Calculated properties

Li5BCH2 (space group P-6m2) | phonons alone in r2SCAN, at 300 K | electron mean free path λ at 300 K (r2SCAN): 13.3 nm
HfZr2B4Cl2 (space group P-3m1), wavelength: 633, thickness: 10 | r2SCAN, from the optical spectrum | ħω_p (Drude): 3.73 eV
Li2SO4·H2O (space group P1) | r2SCAN meta-GGA | volume: 10.2 Å3/atom; vs measured: Li2H2SO5 (P21): volume = 10.33 Å³/atom (diffraction)
KBaTaO4 (space group I4mm) | r2SCAN meta-GGA | magnetic moment: 0.00 μB per atom
Nb2AlB2 (space group P4/mbm) | r2SCAN meta-GGA | magnetic moment: 0.00 μB per atom
chalcopyrite ZnSnAs2 (space group I-42d) | r2SCAN+rVV10, averaged at 300 K | ⟨mh*⟩: 0.36 m_e; vs measured: hole mass = 0.43 m_e (single crystal, 296 K, Seebeck and Hall data)
zirconium tetrabromide (space group P2/c) | r2SCAN+rVV10 | calculated density: 4.25 g/cc | energy above the convex hull of competing phases: -174 meV/atom | atomisation energy per atom: 3.96 eV atom⁻¹; vs measured: ZrBr4 (Pa-3): cohesive energy = 3.75 eV per atom (heats of formation); ZrBr4 (cubic, Pa-3): density = 3.98 g/cm³ (298 K)
gallium orthophosphate (space group Cc) | r2SCAN meta-GGA | magnetic moment: 0.00 μB per atom
KNa(N3)2 (space group P4/mcc) | r2SCAN meta-GGA | ion-clamped dielectric constant: 2.58 | min. optical phonon freq.: 76 cm-1 | highest zone-centre vibrational frequency including the LO shift: 2177 cm-1 | 1/ε∞ − 1/ε_0: 0.247
MgZn3O4 (space group P3m1) | a calculation of effective masses (r2SCAN on HSE06's structure, without spin-orbit coupling) (remark: or more) | highest hole effective mass in any crystal direction: 50 m_e
Zr3Mo3P2S (space group P-62m) | DFT (PBE) | magnetic moment: 0.00 μB per atom
zirconium oxysulfate (space group C2/c) | r2SCAN meta-GGA | ion-clamped dielectric constant: 3.22 | min. optical phonon freq. (Γ point): 47 cm-1 | highest zone-centre vibrational frequency including the LO shift: 1286 cm-1 | average frequency ω_avg of the polar lattice vibrations: 60 cm-1